compound  symmetry  functional  bulk modulus B [GPa]  measured
Sb2Te3  Pnma  PET-OMAD-S+D3(BJ) (machine-learned potential)  37  Sb2Te3 (alpha, rhombohedral, R-3m): bulk modulus = 36.1 GPa (powder, equation of state from earlier experiments)
InAl₃Sb₄  P4̄3m, cubic  PET-OMAD-S+D3(BJ) (machine-learned potential)  54  -
V₂Nb₃TaC₆  C2/m, monoclinic  SevenNet-0 (machine-learned potential)  296  -
CoNiAl2  I4/mmm  EAM (force field)  157  -
BiTlSeTe  R3m, rhombohedral  PET-OMAD-S (machine-learned potential)  35  -
Y2ScGaN4  R-3m  MACE-MPA-0 (machine-learned potential)  175  -
InSr₃  Fm3̄m, cubic  RPBE  18  -
Zn₃HgCdS₅  R3m, rhombohedral  Stillinger-Weber (force field)  84  -
MoTa₅C₆  C2/m, monoclinic  PET-OMat-S (machine-learned potential)  316  -
Sb₂STe₂  P2₁/m, monoclinic  PBE  12  -
AlCrTaC  P3̄m1, trigonal  PET-OMat-S (machine-learned potential)  171  -
Nb4TaC5  Amm2  PET-MAD-S 1.6 (machine-learned potential)  231  -
Zn₂Cd₂Se₃S  Fmm2, orthorhombic  Stillinger-Weber (force field)  65  -
NaScNCl  R3m  PET-MAD-S 1.6 (machine-learned potential)  68  -
GaAlS₃  R3c, rhombohedral  PET-OMAD-S (machine-learned potential)  96  -
GaInAl₁₀N₁₂  C2/m, monoclinic  SevenNet-l3i5 (machine-learned potential)  245  -
Cu3Au-type PtNi₃  -  PBEsol  238  -
Zr6CN5  Cmmm  MACE-MPA-0 (machine-learned potential)  246  -
Mg₃Li₂As₂Se  P4/mmm, tetragonal  PBEsol  54  -
Nb₂Ta₃C₅  C2/m, monoclinic  PET-OMat-S (machine-learned potential)  302  -
HfTi2N3  C2/c  PET-OMat-S (machine-learned potential)  253  -
CoAl₃  Pm3̄m, cubic  MEAM (force field)  117  -
InScN₂  P3m1, trigonal  PET-MAD-S 1.6 (machine-learned potential)  133  -
K₅RbF₆  C2/m, monoclinic  PBEsol  32  -